Calculated properties

compound	symmetry	system	method	remark	V/N [Å³ per atom]	measured
ZrCoLu₂O₆	Fm3̄m, cubic	-	r²SCAN+rVV10	doubtful	12	-
VHfN₂	P6̄m2, hexagonal	-1.2% equibiaxial strain in (0001)	GGA-PBEsol	-	10	-
NiRuGe₂	P2₁/m, monoclinic	+1.2% equibiaxial strain in (001)	GGA-PBEsol	-	14	-
Mg₄SSe₃	R3m, rhombohedral	-	PW91	-	26	-
2H-GaAs	-	-1.2% equibiaxial strain in (0001)	r²SCAN	-	22	unstrained GaAs (F-43m): volume 22.59 Å³/atom (diffraction)
ZrTlAlAs2	P-4m2	-	GGA-PBEsol	-	26	-
CdCl₂	R3̄m, rhombohedral	[112̄0] axis strained uniaxially by +2%	LDA	-	23	unstrained CdCl2 (R-3m): volume 24.94 Å³/atom (diffraction)
HfO2	P42/nmc	-	GGA-PBEsol	-	11	HfO2 (P21/c): volume 11.53 Å³/atom (diffraction)